According to GGA-PBEsol, RbCo3O6 (C2/m) has a lattice constant a of 4.838 Å, a lattice parameter b of 8.378 Å, a cell length c of 6.755 Å, a mass per unit volume of 4.472 g/cm^3, an average nearest-neighbour interatomic distance of 1.963 Å and a conventional unit cell angle β of 103.7 °.
At the r²SCAN level, Zn₂N (No. 136) shows a V/N of 12.6 Å³/atom.
According to MVS, ZnAl₄Sb₄S (No. 160) (lattice parameters set to ZnAl₄As₄S values) (remark: doubtful) has an electron band mass of 0.28 m_e.
At the MACE-MPA-0 (machine-learned potential) level, Mn4Co8SnPb3 (Pm-3m) (-0.8% uniaxial strain along [001]) shows an E(ε) − E(0) of 0.292 meV per atom and a uniaxial tensile stress (negative in compression) of -0.830 GPa.
At the PBEsol+DMFT level, VMo₃S₇Te (No. 156) shows a maximum dynamically screened moment of a d shell in the paramagnetic state of 0.495 Bohr magnetons, a largest instantaneous d-shell moment m_inst of 1.827 Bohr magnetons and an effective mass enhancement of 1.432.
According to PET-OMAD-S (machine-learned potential), HfScZn₄ (No. 186) has a lowest optical-branch frequency at the BZ center (negative for an imaginary mode) of 70.34 1/cm.
According to r²SCAN, MnVPt₆Ni (No. 42) (remark: doubtful) has a net spin moment of 0.45 μB/atom.
According to GGA-PBEsol, Y2PtPd3 (R-3m) has an incompressibility of 149 GPa.
At the EDIP (force field) level, 8H-SiC (P63mc) shows a V/N of 10.4 Å³/atom. In the lab, SiC (P63mc) shows a volume of 10.34 Å³/atom (8-layer polytype, diffraction).
At the r²SCAN level, Ti₁₀ON (No. 2) shows a largest Ti–ligand distance in the first coordination shell of 2.089 Å.
At the HSE level, Mn₄FePtCo₄ (No. 99) (remark: doubtful: the cell isn't fully relaxed) shows a DOS within ~0.2 eV of EF of 0.447 states/eV per atom, a spin polarization ratio near the Fermi energy of -50.53 % and a maximum atom-resolved spin moment of 3.858 Bohr magnetons.
At the LDA level, C₆H₈N₈Se₈ (No. 12) (at a pressure of 3 GPa) shows a DOS within ~0.4 eV of EF of 0.139 states/eV per atom.